{"formula": "Ga2NaKO4", "sg": "P1, No. 1", "xc": "DFT (PBEsol)", "atomic volume [A^3/atom]": 11}
{"formula": "Hf2SnGeO8", "sg": "Cmmm", "case": "-0.5% biaxial strain in the (001) plane", "xc": "DFT (PBEsol)", "atomic volume [A^3/atom]": 12}
{"formula": "Cu2AgNi", "sg": "P-3m1, No. 164", "xc": "DFT (PBEsol)", "atomic volume [A^3/atom]": 13}
{"formula": "Ge2InSbTe5", "sg": "P3m1, No. 156", "case": "-1.5% uniaxial strain along [1-100]", "xc": "rVV10", "atomic volume [A^3/atom]": 31}
{"formula": "SnSSe", "sg": "Cc, No. 9", "case": "-1.6% uniaxial strain along [010]", "xc": "DFT (PBEsol)", "atomic volume [A^3/atom]": 29}
{"formula": "InGaAl2N4", "sg": "Pm", "xc": "PET-OMAD-S (machine-learned potential)", "atomic volume [A^3/atom]": 12}
{"formula": "CaRh2O4", "sg": "Fd-3m", "xc": "SevenNet-l3i5 (machine-learned potential)", "atomic volume [A^3/atom]": 13, "measured": "CaRh2O4 (Pnma): volume = 10.48 Å³/atom (diffraction)"}
{"formula": "TaNbAl6", "sg": "P4/mmm", "case": "-1% biaxial strain in the (001) plane", "xc": "MACE-MPA-0 (machine-learned potential)", "atomic volume [A^3/atom]": 15}
{"formula": "TiAlPbLaO6", "sg": "I-4m2, No. 119", "xc": "MACE-MPA-0 (machine-learned potential)", "atomic volume [A^3/atom]": 12}
{"formula": "zinc-blende AlP", "sg": "F-43m", "case": "+2% biaxial strain in the (001) plane", "xc": "DFT (PBE)", "atomic volume [A^3/atom]": 22}
{"formula": "GeSnO4", "sg": "Pmn21, No. 31", "xc": "SevenNet-l3i5 (machine-learned potential)", "atomic volume [A^3/atom]": 11}
{"formula": "NaAs", "sg": "P4/mmm", "xc": "DFT (PBEsol)", "atomic volume [A^3/atom]": 20}
{"formula": "Ta5NbC3", "sg": "Cm", "xc": "PET-MAD-S 1.6 (machine-learned potential)", "atomic volume [A^3/atom]": 14}
{"formula": "Ti2CaBaO6", "sg": "Imm2, No. 44", "xc": "rigid-ion Morse (force field)", "remark": "doubtful", "atomic volume [A^3/atom]": 12}
{"formula": "chalcopyrite AlCuTe2", "xc": "DFT (PBEsol)", "atomic volume [A^3/atom]": 27}
{"formula": "FeMoPBi", "sg": "P3m1, No. 156", "xc": "MACE-MPA-0 (machine-learned potential)", "atomic volume [A^3/atom]": 17}